[r²SCAN] Ti2Ge3 (space group Cmce): mean atomic volume = 17 Å3/atom
[r2SCAN+rVV10] Tb₂FeC₄ (space group Ibam): crystal density = 7.77 g/cm^3, E_hull (compound itself excluded from the hull) = -5 meV/atom, density of states at the Fermi level = 0.04 per eV per atom
[r²SCAN] Ba₃Mo₂O₈ (space group C2/c): net magnetic moment μ = 0.0 μB/atom
[r2SCAN+rVV10] Ag2CuSbS4 (space group I-4): mean atomic volume = 22 Å3/atom
[r²SCAN] A15 Nb₃Ga: compression modulus = 172 GPa; vs measured: bulk modulus = 198 GPa (powder)
[HSE06+D3] ZrSe₃ (space group P2₁/m): formation energy per atom = -1.3 eV per atom
[r2SCAN+rVV10] CsLaCdSe₃ (space group Cmcm): mean atomic volume = 33 Å3/atom
[r²SCAN] Ba2Zr7O16 (space group R-3): high-frequency dielectric constant ε∞ (r2SCAN) = 4.60
[GGA-PBEsol] Zr5TiN6 (space group C2/m): G = 162 GPa, E = 405 GPa
[r²SCAN] (100) VFe₄ surface (space group Fmmm): electron work function = 3.8 eV
[an estimate of Ce³⁺'s light (r2SCAN+U ΔSCF and a learned potential's force constants)] BaSBr (space group Immm): predicted Stokes shift ΔS of the Ce³⁺ activator = 0.19 eV, estimated PL linewidth of each Ce(III) doublet component at T = 300 K = 172 meV
[r²SCAN] Ti3NiN (space group Cmcm): formation energy per atom = -1.1 eV per atom
[HSE] Nd8P4S3 (space group C2/m) (remark: 4f levels left out): calculated E_gap = 0.0 eV
[the study of adsorption in HSE06 (starting from r2SCAN's structures)] (111) Cu3Au-type ScPt₃ surface: adsorption energy E_ads of CO calculated with the HSE06 hybrid functional = -2.012 eV
[HSE] Ca₃Al₂O₆ (space group I4/mmm): formation energy per atom = -3.1 eV per atom; vs measured: Ca3Al2O6 (Pa-3): formation enthalpy = -3559 kJ/mol (298 K)
[r²SCAN] FeCoB₂ (space group Pmc2₁): formation energy per atom = -0.2 eV per atom
[r²SCAN] (20-1) Tl₈HfTi₇W₈O₄₀F₈ surface (space group Cm): γ_surf = 0.7 J/m²
[the study of a defect (r2SCAN, against HSE06's band edges, with one trapped carrier's self-interaction removed)] c-BN, Be_B defect: E_form (mid-gap Fermi level, growth conditions favoring the defect) = 0.26 eV
[band alignment (HSE06, as a correction to r2SCAN)] (100) InAlO₃ surface (space group C2/m), against: SiC: HSE06 conduction band offset relative to cubic SiC = 1.10 eV, HSE06 valence band offset (hole barrier) from cubic SiC = 1.02 eV, minimum band offset relative to cubic SiC at the most stable surface (HSE06) = 1.02 eV
[GGA-PBEsol] (310) Ta₄W surface (space group I4/m): electron work function = 4.8 eV
[r2SCANh] BaSr₇Ta₁₆O₄₈ (space group Cm): formation energy per atom = -3.3 eV per atom
[r²SCAN] Fe4BeSi2B (space group I4/mcm): mean atomic volume = 10 Å3/atom
[r²SCAN] (013) ordered Hf₁.₅Ti₀.₅N surface (space group Amm2): γ_surf = 2.2 J/m²
[r²SCAN] (100) V₈N surface (space group C2/m): γ_surf = 3.0 J/m²